BaSr2Cu (#160), neutral vacant Cu site, 28-atom cell, chemical potentials of the pure elements; PBEsol; defect formation energy: -0.45 eV
Ba4PdCuZn2 (P-6m2), (11-20) surface, 11.2 Å film; vdW-DF3-opt1; density of states within about 0.2 eV of the Fermi level: 0.866 states/eV per atom
Pb4SnSTe4(010) surface (#8), 6.9 Å thick layer; LDA (remark: doubtful: it includes the strain energy of another functional's geometry); surface energy: 0.50 J/m²
copper(II) metasilicate (#51), Li dopant on a Cu site, substitution level 1/8; r2SCANh (remark: not the ground state; doubtful); theoretical widest gap near the Fermi level: 1.778 eV [lab value: undoped CuSiO3 (dehydrated dioptase, R-3): band gap 3.52 eV (powder, 300 K, UV-VIS reflectance)]
SrCu12 (#12), neutral vacant Cu site (14-fold site), Cu-rich limit, 26-atom supercell; PET-OMAD-S (machine-learned potential); defect formation energy: 0.95 eV
SrYO(001) surface (#12), 7.8 Å thick layer; MACE-MPA-0 (machine-learned potential); surface energy: 0.42 J/m²
V3CrAl2C2(11-20) surface (#156), 7.2 Å thick layer; PBEsol; surface energy: 3.14 J/m²
germanium(IV) sulfide (#43), Mg dopant on a Ge site (site 1 of 2), substitution level 1/12; r2SCAN+rVV10; net spin moment of the cell: 2 μB; largest spin moment on one atom: 0.326 μB
MoIr2(100) surface (#62), 9.5 Å thick layer; GAM (remark: doubtful: it includes the strain energy of another functional's geometry); surface energy: 3.13 J/m²
CrAu8Ag2(010) surface (#2), 9.8 Å thick layer; r2SCAN (remark: not the ground state); surface energy: 1.11 J/m²
TiSi6C7 (#44), Ge dopant on a Si site (site 1 of 3), Ge doping level: 16.7%; HISS; theoretical widest gap near the Fermi level: 2.260 eV; theoretical gap between filled and empty levels: 2.260 eV
InGa2AlAs4 (#121), S dopant on an As site, substitution level 1/16; r2SCAN; lattice constant a: 5.802 Å; lattice constant c: 11.49 Å; mean distance from the doped site to its 4 nearest neighbours: 2.515 Å; change in volume per atom: 0.278 %
Ta4NbCN4 (#156), Sb dopant on a Nb site, substitution level 1/4; HSE06; density of states within about 0.4 eV of the Fermi level: 0.224 states/eV per atom
Mo3Co (#223), Fe dopant on a Co site, substitution level 1/8; r2SCAN; density of states within about 0.4 eV of the Fermi level: 0.841 states/eV per atom; spin polarisation near the Fermi level: -15.06 %; net spin moment of the cell: 17.01 μB; largest spin moment on one atom: 2.583 μB
Ir3Rh5Sn4 (#6); HSE06; theoretical band gap: 0.00 eV
ZrSn2S2Se4 (#12), nanosheet, layer number N = 1; SevenNet-l3i5+D3(BJ) (machine-learned potential); cleavage energy: 0.35 J/m²
Ba2BiSb3 (#12); PBEsol (remark: doubtful); energy of mixing from BaBi2 and BaSb2 in the Fd-3m structure: -0.074 meV/atom
CaZnSi (#194), Sn dopant on a Si site, Sn doping level: 25%; r2SCAN; lattice constant a: 4.290 Å; lattice constant c: 8.328 Å; mean distance from the doped site to its 3 nearest neighbours: 2.477 Å; change in volume per atom: 5.106 %
HgZnS2(010) surface (#8), 3.9 Å thick layer; r2SCAN; theoretical band gap: 2.11 eV
Sn5GeSe12 (#5); PBEsol; mean distance from Ge to its 4 nearest neighbours: 2.381 Å; mean distance from Sn to its 4 nearest neighbours: 2.548 Å
Au8AgZn6, (0001) film, about 11 Å thick (on the ordered crystal's own axes), with Cu for the outermost Au; HSE06; theoretical band gap: 0.00 eV
BeHgS2(11-20) surface (#160), 9.3 Å thick layer; HSE12; ionization potential: 6.42 eV
Ag8Ge, (100) thin film, around 9 angstroms thick, outermost silver swapped out for gold; MS0 (remark: doubtful); density of states within about 0.2 eV of the Fermi level: 0.244 states/eV per atom
InGa4NAs4(11-20) surface (#160), 3.9 Å thick layer; HISS; electron affinity: 3.27 eV
Nb3In (#223), Ti dopant on a Nb site, substitution level 1/24; BEEF-vdW (remark: doubtful: the cells may differ in a second way, such as a distortion that only some of them made, so their differences needn't come from the stated change); density of states within about 0.4 eV of the Fermi level: 1.265 states/eV per atom
Au12CuIn3 (#38), neutral vacant Au site (site 1 of 7), 32-atom host supercell; HSE06; density of states within about 0.4 eV of the Fermi level: 0.265 states/eV per atom
monoclinic wolframite-type copper(II) tungstate(001) surface (#13), 5.0 Å thick layer; r2SCAN (remark: not the ground state); ionization potential: 7.67 eV
RuCo3Si8 (#69), neutral Si on the Co site (site 2 of 2), 24-atom cell, chemical potentials of the pure elements; PET-OMat-S (machine-learned potential); defect formation energy: 1.76 eV
Pb6CdTe7 (#139), Ga dopant on a Pb site (site 2 of 3), substitution level 1/12; PET-OMat-S (machine-learned potential); substitution energy: 0.70 eV
YSc2N3 (#11); MACE-MPA-0 (machine-learned potential); lowest optical phonon at the zone centre (negative if imaginary): 140.0 cm⁻¹
Ga4Al2AsSb5(100) surface (#5), 19.2 Å thick layer; r2SCAN+D3(BJ)-ATM; ionization potential: 4.87 eV
Ti2Sn (P63/mmc), Lu substituting for Ti (11-fold site), 25% Lu; PBEsol+SOC; density of states within about 0.4 eV of the Fermi level: 1.031 states/eV per atom